Computed values

Formula & Symmetry & Method & Result & measured \\
\hline
gamma′-Fe$_{4}$N & Pm$\bar{3}$m, #221 & optB88-vdW & lattice constant a 3.782 Å & a = 3.79 Å (cubic) \\
1T-SnSe2 & P-3m1 & r²SCAN+D4 & lattice constant a 3.829 Å; lattice constant c 6.284 Å & a = 3.811, c = 6.137 Å (powder X-ray diffraction) \\
rocksalt LaSe & - & HSE06 & lattice constant a 6.064 Å & a = 6.066 Å (NaCl type) \\
MnP-type GePt & - & PBE & lattice constant a 5.829 Å; lattice constant b 3.751 Å; lattice constant c 6.175 Å & a = 5.732, b = 3.701, c = 6.088 Å (diffraction, on the paper's own axes) \\
ordoñezite (O$_{6}$Sb$_{2}$Zn) & - & optB86b-vdW & lattice constant a 4.714 Å; lattice constant c 9.394 Å & a = 4.66, c = 9.24 Å (tetragonal) \\
monoclinic B$_{2}$BaCuO$_{5}$ & C2, #5 & PBE+D3 & lattice constant a 6.469 Å; lattice constant b 9.193 Å; lattice constant c 4.029 Å; cell angle β 96.64 degrees & a = 6.485, b = 9.165, c = 3.971 Å (on the paper's own axes) \\
B1 CeS & - & PBE & lattice constant a 5.688 Å & a = 5.79 Å (cubic) \\
delta-YH2 & Fm-3m & revTPSS & lattice constant a 5.189 Å & a = 5.199 Å (fluorite type) \\